Simulation summary

Cu substituting for Mn in MoMnFeAl (space group F-43m) (1 in 8) was studied in r²SCAN, where its cell parameter a equals 5.825 Å, its avg. dopant–NN distance (8 neighbors) equals 2.540 Å and its volume change per atom equals 0.449 %.
MgGa (space group P-6m2) was studied in r²SCAN, where its cell parameter a equals 3.162 Å, its cell parameter along the c axis equals 4.462 Å, its ρ equals 4.041 g/cm³, its average nearest-neighbour interatomic distance equals 2.883 Å and its minimum distance between any two atoms equals 2.883 Å.
Ta(Sc) (site 1 of 2) in C2 In1 Sc4 Sn1 (space group No. 187) (substitution level 1/16) was studied in r²SCAN, where its cell parameter a equals 3.355 Å, its cell parameter along the c axis equals 14.88 Å, its avg. dopant–NN distance (3 neighbors) equals 2.107 Å and its volume change per atom equals -1.347 %.
Within r²SCAN, P substituting for O (4-fold site) in SrSnO3 (space group Imma) (2.78% P) is found to have a cell parameter a of 5.791 Å, a b-axis lattice constant of 8.070 Å, a cell parameter along the c axis of 5.820 Å, an avg. dopant–NN distance (2 neighbors) of 2.393 Å and a volume change per atom of 2.521 %.
CuIn4 (space group C2/m) was studied in r²SCAN, where its cell parameter a equals 8.892 Å, its b-axis lattice constant equals 8.892 Å and its cell parameter along the c axis equals 5.874 Å.
Within r²SCAN, Ge(As) in As1 P1 Si1 Zn1 (space group No. 24) (substitution level 1/8) is found to have a cell parameter a of 5.453 Å, a b-axis lattice constant of 5.485 Å, a cell parameter along the c axis of 10.80 Å, an avg. dopant–NN distance (4 neighbors) of 2.405 Å and a volume change per atom of 0.180 %.
As measured, Ge2 Ru2 Y1 (I4/mmm) has a = 4.225, c = 9.837 Å (diffraction). Ge2 Ru2 Y1 (space group No. 139) was studied in r²SCAN, where its cell parameter a equals 4.243 Å and its cell parameter along the c axis equals 9.798 Å.
Within GGA-PBEsol, a slab model of the (100) surface of Ga1 Mn1 Pd2 (t_film ≈ 8 Å, surface ∥ parent {110}_tet) is found to have a cell parameter a of 3.955 Å, a b-axis lattice constant of 7.189 Å, an average nearest-neighbour interatomic distance of 2.617 Å and a z_max − z_min of the atomic positions of 6.096 Å.